Computed values

trigonal Se3 Y2 (space group P-3m1, trigonal) by DFT (PBEsol) => total (electronic + ionic) dielectric constant 22.7
Heusler MnCo₂Ge, +1.6% uniaxial strain parallel to [111] by HSE06 hybrid DFT => computed band gap Eg 0.00 eV; vs experiment: unstrained MnCo2Ge (L21 Heusler, Fm-3m): band gap 0 eV (metallic, no gap)